DFT results

1. Ca6GeO8 (space group Fm-3m): r2SCANh volume 13.8 Å³ per atom
2. Lu<sub>2</sub>MoO<sub>6</sub> (space group P321): r2SCAN+U volume 12.8 Å³ per atom
3. InSbOS<sub>2</sub> (space group Pnma): r2SCAN+rVV10 volume 21.6 Å³ per atom
4. Cu<sub>3</sub>TeSe<sub>2</sub> (space group Imm2): r²SCAN volume 20.9 Å³ per atom
5. PdS2 (space group P21/c): r2SCAN+rVV10 volume 19.1 Å³ per atom [experiment: PdS2 (Pbca): volume 18.99 Å³/atom (diffraction)]
6. CsCrVO<sub>3</sub>F<sub>3</sub> (space group Pnma): r2SCAN+U volume 14.3 Å³ per atom
7. NiBe<sub>4</sub>Zn (space group F-43m): r²SCAN volume 8.9 Å³ per atom
8. NH<sub>4</sub>In<sub>4</sub>I<sub>5</sub> (space group Cmm2): r2SCAN+rVV10 volume 27.2 Å³ per atom
9. CoFeO<sub>3</sub> (space group Pnma): r2SCAN+U volume 8.9 Å³ per atom
10. CaBeP2 (space group P21/m), no spin: r²SCAN volume 17.4 Å³ per atom
11. Nb<sub>2</sub>H<sub>3</sub> (space group Fdd2): r²SCAN volume 8.8 Å³ per atom
12. Cu<sub>2</sub>ZnHfTe<sub>4</sub> (space group P-42m): r2SCAN+rVV10 volume 27.2 Å³ per atom